GGA-PBEsol predicts that the La-Cu compound LaCu2 (P6/mmm, #191) has an E_f of -0.17 eV per atom. revPBE predicts that α-Rh2O3 has an E_f of -0.52 eV per atom. Experimentally, Rh2O3 (phase not stated) has a formation enthalpy of -382.39 kJ/mol (298 K). r²SCAN+D4 gives B2 HoRh an E_f of -0.96 eV per atom. In experiments on it, the formation enthalpy is -174 kJ/mol (298 K, high temperature calorimetry). HSE06 hybrid DFT gives the V-Au compound VAu2 (Cmcm, #63) an E_f of -0.31 eV per atom. GGA-PBE gives Ni3TeO6 (R3, #146) an E_f of -0.80 eV per atom. Experimentally, it has a formation enthalpy of -1265 kJ/mol (powder, 298 K, transpiration vapour pressure). vdW-DF3-opt2 predicts that Hg3Se2Br2 (C2/m, #12) has an E_f of -0.33 eV per atom. SCAN predicts that Tl3AsSe3 (R3m, #160) has an E_f of -0.34 eV per atom. r²SCAN+D4 predicts that LaAuSb2 (lanthanum gold antimonide) (P4/nmm, #129) has an E_f of -0.87 eV per atom.